DFT (PBEsol) run on beta-quartz silica, (0001) in-plane biaxial strain of -1.6% finished: volume = 13.6 Å^3/atom; vs observed: unstrained SiO2 (P6222): volume 13.23 Å³/atom (diffraction)
DFT (PBE) run on Pb3HgTe4 (space group No. 166) finished: volume = 33.8 Å^3/atom
PET-MAD-S 1.6 (machine-learned potential) run on Ti2TaHfSi4 (space group No. 47), (001) in-plane biaxial strain of +1% finished: volume = 15.7 Å^3/atom
DFT (PBE) run on ordered Mg0.5Zn0.5Te (space group No. 115) finished: volume = 32.0 Å^3/atom
PET-OMAD-S (machine-learned potential) run on ordered Sb2Se1.5Te1.5 (space group No. 12) finished: volume = 29.3 Å^3/atom
DFT (PBE) run on Pb2ZrHfO6 (space group No. 25) finished: volume = 14.7 Å^3/atom
DFT (PBE) run on Fe7Ge4 (space group No. 187), (11-20) in-plane biaxial strain of +1% finished: volume = 13.1 Å^3/atom
DFT (PBEsol) run on manganese telluride (space group No. 194), under 1 GPa pressure finished: volume = 21.0 Å^3/atom; vs observed: MnTe (P63/mmc) at ambient pressure: volume 25.20 Å³/atom (diffraction)
PET-OMAD-S (machine-learned potential) run on OsTcO6 (space group P4/mmm), +1% uniaxial strain along [001] finished: volume = 13.1 Å^3/atom
GFN1-xTB (tight binding) run on Bi3SbTe6 (space group No. 160), (0001) in-plane biaxial strain of -2% finished: volume = 29.7 Å^3/atom
rev-vdW-DF2 run on ordered MoTe1.75S0.25 (space group No. 8), (001) in-plane biaxial strain of +1.5% finished: volume = 25.1 Å^3/atom
BLYP run on tetragonal perovskite sodium tantalate finished: volume = 12.5 Å^3/atom; vs observed: NaTaO3 (Pnma): volume 11.74 Å³/atom (diffraction)
PET-OMat-S (machine-learned potential) run on rock-salt HgTe (space group Fm-3m) finished: volume = 29.1 Å^3/atom; vs observed: HgTe (F-43m): volume 34.01 Å³/atom (diffraction)
PET-OMat-S (machine-learned potential) run on 15R-silicon carbide finished: volume = 11.0 Å^3/atom; vs observed: SiC (P3m1): volume 10.33 Å³/atom (diffraction)
DFT (PBE) run on BaLaGaO4 (space group No. 107) finished: volume = 14.6 Å^3/atom; vs observed: BaLaGaO4 (P212121): volume 15.42 Å³/atom (diffraction)
CHGNet 0.3.0 (machine-learned potential) run on Cd2AsCl (space group No. 156), (0001) in-plane biaxial strain of -3.6% finished: volume = 31.2 Å^3/atom